Crystal; Symmetry; Functional; V/N [Å3/atom]; measured
rubidium auride; F-43m, no. 216; r²SCAN+rVV10; 56.6; RbAu (Pm-3m): volume 34.64 Å³/atom (diffraction)
ThBa₂As₂Se; R-3m, no. 166; r²SCAN+rVV10; 32.7; -
TlRhO₄H₂; C2/c, no. 15; r²SCAN+rVV10; 10.6; -
Sc₆Lu₂N₇; Fm-3m, no. 225; DFT (r2SCAN); 12.8; -
silver tungstate; Fd-3m, no. 227; DFT-PBEsol; 14.2; -
Re₃PtCu₂N₆; P-62m, no. 189; DFT (r2SCAN); 10.8; -
Mg₈EuSr₇O₁₆; Pm, no. 6; r²SCAN0; 13.0; -
FeMn₂Zr₂Si; Cmcm, no. 63; DFT (r2SCAN); 15.2; -